| Formula | Space group | Case | Functional | Remark | Volume [Å³ per atom] | experimental value |
|---|---|---|---|---|---|---|
| CrLa₂MnS₆ | Fm-3m, #225 | - | PBEsol | - | 19.2 | - |
| CsF₆HfK | P3m1, #156 | - | PET-OMat-S (machine-learned potential) | - | 19.2 | - |
| B₂Co₂Cu₂Rh | Pbam, #55 | - | PBE | - | 10.1 | - |
| As₂CuNiSr | I-4m2, #119 | - | PBE | - | 18.8 | - |
| AuBi₂Cu₅Sn₄ | Cm, #8 | -2.25% biaxial strain in the (001) plane | r²SCAN | - | 19.8 | - |
| InS | Pnnm | - | TPSS | doubtful: it relaxed to a cell whose proportions differ from the given one's by over 8% | 23.8 | volume = 23.29 Å³/atom (diffraction) |
| O₄TiV | I4₁md, #109 | +2.25% biaxial strain in the (001) plane | MACE-MPA-0 (machine-learned potential) | - | 10.8 | - |
| BaCaTi2O6 | Amm2 | +1% biaxial strain in the (001) plane | rigid-ion Morse (force field) | doubtful | 12.3 | - |
| FIPb | P4/nmm, #129 | - | SevenNet-0 (machine-learned potential) | doubtful: it relaxed to a cell whose proportions differ from the given one's by over 8% | 31.0 | volume = 26.33 Å³/atom (293 K, diffraction) |
| Si₂WZr | Pmmm, #47 | - | PET-OMat-S (machine-learned potential) | - | 16.3 | - |
| SnSiO4 | Cmmm | - | PBE | - | 10.2 | - |
| Ni₇PdSi₈ | Cm, #8 | -2% biaxial strain in the (001) plane | GFN1-xTB (tight binding) | doubtful: it relaxed to a cell whose proportions differ from the given one's by over 8% | 14.0 | - |